TaNb$_2$ (#123) / vdW-DF2 / calculated band gap E$_g$ 0.00 eV
LaSF (#187) / B3PW91 / calculated minimum direct energy gap 2.968 eV; vs lab value: LaSF (P4/nmm): band gap 2.71 eV (powder, diffuse reflectance)
Li3TaS3Te (R3m) / SevenNet-0 (machine-learned potential) / G$_H$ 8.14 GPa / aggregate Young's modulus Y (VRH) 20.06 GPa / elastic constant C$_{11}$ 21.77 GPa / elastic constant C$_{12}$ 5.73 GPa / elastic constant C$_{13}$ 9.04 GPa / elastic constant C$_{33}$ 21.66 GPa
Ag$_3$Si$_2$ (#166) / AM05 / cell volume per atom 15.8 Å3/atom
Ga$_2$S$_2$Te (#109) / PET-OMAD-S (machine-learned potential) / G$_H$ 20.03 GPa / aggregate Young's modulus Y (VRH) 48.57 GPa / elastic constant C$_{11}$ 66.70 GPa / elastic constant C$_{12}$ 4.13 GPa / elastic constant C$_{13}$ 16.29 GPa / elastic constant C$_{33}$ 47.05 GPa
In$_3$PSb$_2$ (#156) / r2SCAN (remark: without LO-TO splitting) / top zone-centre optical mode 297 cm^-1
ScGaAlN$_3$ (#107), +4.5% isotropic strain within the (110) plane / PBE0 / calculated band gap E$_g$ 2.83 eV
KNaHgTe2 (I-4m2) / WC / bulk modulus B$_0$ 23 GPa
Zr$_4$LiZn$_3$ (#123) / r2SCAN / volumetric mass density 6.375 g/cm^3 / nearest-neighbor distance averaged over all atoms 2.870 Å / length of lattice vector a 3.310 Å / length of lattice vector c 13.50 Å / mean bond length between the Li site and its 8 nearest neighbours 2.909 Å
LiIrS$_2$ (#166) / r2SCAN / cell volume per atom 16.1 Å3/atom
SrGeAs$_2$O$_8$ (#12) / PBEsol / formation energy per atom -1.77 eV atom⁻¹
MgIn$_2$GeO$_6$ (#146) / PBEsol / bulk modulus B$_0$ 155 GPa
zinc-blende CdSe, uniaxial strain ∥ [111]: +1.5% / HSE06 / calculated minimum direct energy gap 1.459 eV; vs lab value: unstrained CdSe (sphalerite, F-43m): band gap 1.7 eV (300 K, direct)
In$_2$AlAsSb$_2$ (#156), -1% isotropic strain within the (0001) plane / r2SCAN (remark: without LO-TO splitting) / top zone-centre optical mode 345 cm^-1
InAl$_4$P$_4$Sb (#160) / vdW-DF-C09 / calculated band gap E$_g$ 0.33 eV
CuInTe$_2$ (#160) / rev-vdW-DF2 / density of states N(E) averaged over approximately E$_F$ ± 0.2 eV 0.176 states/eV per atom / mean Fermi velocity ⟨v$_F$⟩ 3.917 10⁵ m/s
Y$_2$Ag$_2$TeSe$_3$ (#8) / TASK / electron effective mass 0.41 mₑ
HfSc$_2$Ru$_3$ (#123) / r2SCAN / volumetric mass density 9.609 g/cm^3 / nearest-neighbor distance averaged over all atoms 2.761 Å / length of lattice vector a 3.206 Å / length of lattice vector c 9.611 Å / mean bond length between the Sc site and its 8 nearest neighbours 2.784 Å
BaRh$_2$In (#166) / r²SCAN+D3(BJ) / calculated band gap E$_g$ 0.00 eV
CuIn$_2$AsSe$_2$ (#119), -3% isotropic strain within the (001) plane / PBEsol (remark: without LO-TO splitting) / top zone-centre optical mode 231 cm^-1
YTi$_2$Co$_2$ (#69) / BEEF-vdW / density of states N(E) averaged over approximately E$_F$ ± 0.4 eV 0.912 states/eV per atom
KAg3ZrSe4 (P-43m), +1.6% uniaxial strain along [110], other dimensions held / PET-OMat-S (machine-learned potential) / E$_{strained}$ − E$_{unstrained}$ 0.906 meV atom⁻¹ / uniaxial stress (tension positive) 0.568 GPa
ordered Mg$_{0.5}$Zn$_{0.5}$O (#115), +1% isotropic strain within the (001) plane / vdW-DF-C09 / calculated minimum direct energy gap 1.812 eV; vs lab value: Mg0.5Zn0.5O (alloy, P63mc): band gap 4.5 eV (film)
MoC (#63), in the unit cell of MoB / r2SCAN / minimum optical phonon frequency ω$_{min}$ at the Γ point (imaginary modes negative) 101.5 cm^-1